First-principles data

YSc2In2N5 (space group I4mm)
functional: PET-OMat-S (machine-learned potential)
volume: 12.9 Å^3/atom

B6P (space group R-3m)
functional: DFT (PBE)
volume: 8.8 Å^3/atom

InB3N4 (space group P-43m)
functional: DFT (PBEsol)
volume: 8.0 Å^3/atom

InGaS2 (space group P-3m1)
functional: PET-OMAD-S+D3(BJ) (machine-learned potential)
volume: 22.4 Å^3/atom

LiZnPTe3Se (space group P1)
functional: PET-OMAD-S (machine-learned potential)
remark: doubtful: the cells may differ in a second way, such as a distortion that only some of them made, so their differences needn't come from the stated change
volume: 28.4 Å^3/atom

Li4SiO4 (space group Cmcm)
functional: DFT-LDA
volume: 8.7 Å^3/atom

Tl3SbS4 (space group I-43m)
functional: PET-MAD-S 1.6 (machine-learned potential)
volume: 29.1 Å^3/atom
measured: Tl3SbS4 (P1): volume = 27.74 Å³/atom (diffraction)

TlBiSeTe (space group R3m)
functional: DFT-LDA
volume: 29.9 Å^3/atom

HgP4 (space group P2_1/c)
functional: r2SCAN meta-GGA
volume: 21.7 Å^3/atom

Mo3TlTe3 (space group P6_3/m)
functional: DFT (PBE)
volume: 27.1 Å^3/atom
measured: volume = 25.20 Å³/atom (diffraction)

Al3NPAs (space group Imm2)
functional: DFT (PBEsol)
volume: 17.0 Å^3/atom

BaSr2Co3O6 (space group C2)
functional: rigid-ion Morse (force field)
volume: 16.1 Å^3/atom

WReCo2P2 (space group Pmn2_1)
functional: DFT (PBE)
volume: 12.1 Å^3/atom

CdMg3O4 (space group Pm)
functional: DFT (PBEsol)
volume: 12.9 Å^3/atom

Hf2ZrTiS8 (space group P2/m)
functional: r2SCAN+D3(BJ)
volume: 21.7 Å^3/atom

Sr2PbMgNb2O9 (space group P-3m1)
functional: DFT (PBE)
volume: 13.3 Å^3/atom

InS (space group C2/m)
functional: PET-OMat-S+D3(BJ) (machine-learned potential)
volume: 22.4 Å^3/atom
measured: InS (Pnnm): volume = 23.29 Å³/atom (diffraction)

ScInGeSiO7 (space group P1)
functional: DFT (PBEsol)
volume: 12.2 Å^3/atom

Ta3Nb2Si4C (space group Imm2)
functional: DFT (PBEsol)
volume: 15.3 Å^3/atom

Au9HgSn2 (space group C2)
functional: DFT (PBE)
volume: 19.3 Å^3/atom

beta-Si3N4 (space group P63/m)
functional: r2SCAN meta-GGA
volume: 10.4 Å^3/atom
measured: volume = 10.39 Å³/atom (150 K, diffraction)

GaAlAsSb (space group Pmm2)
functional: PBE+D3(BJ)
volume: 26.0 Å^3/atom

Ca3Au (space group Pnma)
functional: DFT (PBE)
volume: 32.6 Å^3/atom
measured: volume = 33.03 Å³/atom (diffraction)

Ga2Al4P2SbAs3 (space group P1)
functional: MACE-MPA-0+D3(BJ) (machine-learned potential)
volume: 22.6 Å^3/atom